We ran PBEsol on cubic Zn₂Ge [Fm-3m] and found that its bulk modulus is 72 GPa.
When fcc Ni is calculated with r²SCAN, the bulk modulus is 222 GPa. In experiments on it, the bulk modulus is 177 GPa (fcc).
When tetragonal NaLiFe₂P₂ [P4mm] is calculated with MACE-MPA-0 (machine-learned potential), the bulk modulus is 50 GPa.
We ran PET-MAD-S 1.6 (machine-learned potential) on rhombohedral In₂PSb [R3m] and found that its bulk modulus is 51 GPa.
We ran MACE-MPA-0 (machine-learned potential) on tetragonal Ba₃ZnP₂Se [P4/mmm] and found that its bulk modulus is 39 GPa.
When monoclinic Sr₄AlVO₈ [C2/m] is calculated with PET-MAD-S 1.6 (machine-learned potential), the bulk modulus is 130 GPa.
We ran PBE on zinc-blende InP [F-43m] and found that its bulk modulus is 59 GPa. In the lab, it shows a bulk modulus of 71 GPa (from measured elastic constants).
We ran PBE+D3 on SnS2 [I-42d] and found that its bulk modulus is 20 GPa. Experimentally, SnS2 (P-3m1) has a bulk modulus of 27.9 GPa.
When monoclinic Ga₂Al₂N₃Sb [Pm] is calculated with PET-MAD-S 1.6 (machine-learned potential), the bulk modulus is 75 GPa.
When face-centered cubic Au is calculated with MACE-MPA-0 (machine-learned potential), the bulk modulus is 135 GPa. As measured, it has a bulk modulus of 171 GPa (fcc, 298 K, from elastic constants).
We ran MACE-MPA-0 (machine-learned potential) on tetragonal Co₃Ni₃Cd₂C₂ [P4mm] and found that its bulk modulus is 169 GPa.
We ran PBE on half-Heusler YPtBi and found that its bulk modulus is 88 GPa.